[r²SCAN+rVV10] BiCuPd2O6 in Cmmm: volume = 12.0 Å³/atom
[r²SCAN+rVV10] Cu2CsIBr2 in No. 63: volume = 29.9 Å³/atom
[r2SCAN] AlSc2 in No. 194: volume = 21.3 Å³/atom
[r2SCAN] GaMn3C in No. 221: volume = 12.6 Å³/atom; vs measured: volume = 11.83 Å³/atom (diffraction)
[r2SCAN] NaCaSb in P-62m: volume = 28.8 Å³/atom
[r²SCAN+rVV10] PbRbSb in No. 62: volume = 38.5 Å³/atom
[r²SCAN+U] Mo2CaO4 in No. 227: volume = 13.7 Å³/atom
[r²SCAN+rVV10] MnCsSe2 in No. 119: volume = 29.8 Å³/atom